Computed values

Zr5Ru in P4/mmm | PET-OMAD-S (machine-learned potential) | mean atomic volume: 20 A^3/atom
HgGa₂S₂Se₂ in C2, As on the Se site (As_Se), doped with 10% arsenic | r2SCAN | net spin magnetisation per cell: 1 μ_B | largest local magnetic moment (spin contribution): 0.415 μ_B
W₂Ru₄IrPt in Amm2 | SCAN+rVV10 | mean atomic volume: 14 A^3/atom
Cs₂BaI₄ in C2/m, (010) surface plane, slab thickness = 10.1 Å | r2SCAN | E_vac − E_VBM: 5.9 eV
BeZn₄Te₅ in R3m, Bi on the Zn site (Bi_Zn) (site 3 of 4), 1 of 16 replaced | r2SCAN (remark: doubtful: the moment doesn't fit the electron count, so bands are partly filled on this k-mesh) | net spin magnetisation per cell: 0.703 μ_B | largest local magnetic moment (spin contribution): 0.250 μ_B
ZrSeTe in P6₃mc, isolated sheet, 3 layers thick | rVV10 | cleaving energy: 0.4 J m-2
HfPd₄Zn₅ in P4/mmm | WC (remark: doubtful: it includes the strain energy of another functional's geometry) | ΔHf: -0.5 eV per atom
tetragonal zircon BiVO₄, P on the vanadium site (P_V), doped with 25% phosphorus | HSE06 | unit-cell parameter a: 7.277 Å | c lattice constant: 6.343 Å | average distance from the impurity site to the 4 nearest atoms: 1.548 Å | relative change in volume per atom: -1.938 %
NiSiP₂ in P4̄m2, neutral P-on-Ni antisite defect (P_Ni), simulation box of 32 atoms | r2SCAN | density of states within about 0.4 eV of the Fermi energy: 0.328 states/eV per atom
AgCu₂PS₄ in Pmn2₁ | r2SCAN | unit-cell parameter a: 7.634 Å | lattice parameter b: 6.267 Å | c lattice constant: 6.176 Å [experimental value: a = 7.632, b = 6.292, c = 6.176 Å (single crystal, 293 K, single-crystal X-ray diffraction, on the paper's own axes)]
La4Ge3 in I-43d, neutral La vacancy, 28-atom cell | rSCAN (remark: doubtful) | density of states within about 0.4 eV of the Fermi energy: 0.644 states/eV per atom
FeAuSb₄ in P2₁/c, (010) surface plane, slab thickness = 12.8 Å | HSE12 (remark: doubtful) | workfunction: 4.1 eV
NiCr₂S₄ in I4₁/amd | PBEsol+DMFT | largest persistent d-electron local moment in the paramagnet: 2.721 μ_B | instantaneous d-shell moment (maximum over sites): 3.064 μ_B
IrPTe in Pca2₁, (010) surface plane, slab thickness = 6.1 Å | LDA | electron affinity (EA): 4.5 eV
TaW2Mo8 in C2/m | PET-OMat-S (machine-learned potential) | ΔHf: -0.1 eV per atom
TaMo₃CN in Imm2, (100) surface plane, slab thickness = 6.4 Å | r2SCAN | average nearest-neighbor distance: 2.076 Å | geometric slab thickness excluding atomic radii: 4.732 Å | shortest interatomic contact: 2.006 Å
Sc₃Se in Pnma, In on the Sc site (In_Sc) (14-fold site), 1 of 24 replaced | rev-vdW-DF2 (remark: doubtful: it includes the strain energy of another functional's geometry) | energy of substitution: 0.0 eV
B₄PAs₂Sb in Cm, (010) surface plane, slab thickness = 3.4 Å | PBEsol+D3(BJ) (remark: doubtful: it includes the strain energy of another functional's geometry) | surface energy per unit area: 1.5 J m-2
CaCo₂Sn₂ in I4/mmm, (101) surface plane, slab thickness = 7.8 Å | r2SCAN | surface energy per unit area: 1.2 J m-2
Y₅Sn₃ in I4/mcm, (101) surface plane, slab thickness = 10.8 Å | PBEsol | workfunction: 3.4 eV
ordered Mg₁.₅Zn₀.₅VO₄ in R3̄m | BEEF-vdW | largest local magnetic moment (spin contribution): 0.980 μ_B
Zr₂Co in I4/mcm | PBEsol | mean atomic volume: 18 A^3/atom [experimental value: volume = 18.62 Å³/atom (diffraction)]
MnFe₂Ge, film with its surfaces parallel to the (110) planes, approximately 8 Å thick | AM05 | workfunction: 4.4 eV
Sc₆Ru₅ in Immm | r2SCAN | density of states within about 0.4 eV of the Fermi energy: 0.636 states/eV per atom | G_VRH: 36.42 GPa | VRH Young's modulus: 99.37 GPa | Poisson's ratio from the Hill-averaged bulk and shear moduli: 0.364 | polycrystalline longitudinal elastic wave velocity vl: 5.076 km/s | aggregate shear-wave velocity VS: 2.347 km/s